crystal, symmetry, system, measured, theory, remark, result
tetragonal NiRuScSi₂, I4̄m2, "neutral vacancy on the Ru sublattice, 25 atoms per supercell, pure elements as reference", -, r2SCAN+rVV10, -, ΔEf 1.7 eV
orthorhombic CdCaSrP₂, Cmc2₁, -, -, PBEsol, -, ΔHf -1.0 eV/atom
trigonal Zn₂HgTe₃, P3m1, -, -, Stillinger-Weber (force field), without LO-TO splitting, top zone-centre optical mode 271 cm^-1
hexagonal SnTi₃, -, "Au incorporated on the Sn sublattice, 1 in every 6 substituted", -, MS-B86bl, -, density of states within about 0.4 eV of the Fermi energy 1.133 states/eV per atom
cubic Al₂CuCo, Fm3̄m, "(110) surface plane, 6.1 Å thick film", -, r2SCAN, -, surface formation energy 1.6 J/m2
KCrSeTe, R3m, "(11-20) surface, 5.9 Å film", -, HSE06, -, maximum atom-resolved spin moment 3.586 μB
rhombohedral Cd₆S₄SeTe, R3, "Al incorporated on the Cd sublattice (next to 3 S and 1 Se), 1 in every 12 substituted", -, r2SCAN, -, energy of substitution 0.5 eV
orthorhombic PdTiSi, Pnma, "(001) surface plane, 3.7 Å thick film", -, r2SCAN, -, mean nearest-neighbour (NN) spacing 2.421 angstrom; film thickness (nucleus to nucleus) 2.014 angstrom; shortest interatomic distance 2.359 angstrom
CoPdNi2, P4/mmm, "(110) surface, 9.1 Å film", -, PET-OMat-S (machine-learned potential), -, surface formation energy 2.0 J/m2
Sr3BiO6, R-3, "Fe substituting for Bi, 1 in 4", -, HSE06, doubtful: it includes the strain energy of another functional's geometry, energy of substitution -2.1 eV
tetragonal Ga₄ZnMn₅, P4/mmm, -, -, PBEsol, doubtful, density of states within about 0.2 eV of the Fermi energy 0.540 states/eV per atom
cubic Rh₃Nb, Pm3̄m, "(311) surface plane, 7.0 Å thick film", -, HSE06, doubtful: it includes the strain energy of another functional's geometry, surface formation energy 3.0 J/m2
CaPd6As4, P-6m2, "P substituting for As (9-fold site), 1 in 12", -, PET-OMAD-S (machine-learned potential), -, energy of substitution -0.4 eV
tetragonal TaScBa₂O₆, P4/mmm, -, "TaScBa2O6 (Fm-3m): band gap = 4.66 eV (powder, diffuse reflectance)", r2SCAN+D3(BJ)-ATM, -, calculated band gap Eg 1.5 eV
Sr2IrPtSi2, P-4m2, -, -, PBEsol, -, density of states within about 0.4 eV of the Fermi energy 0.398 states/eV per atom
Mg3HgS4, Cmmm, "neutral Hg vacancy, 32-atom cell, from the pure elements", -, HSE06, doubtful: it includes the strain energy of another functional's geometry, ΔEf 2.5 eV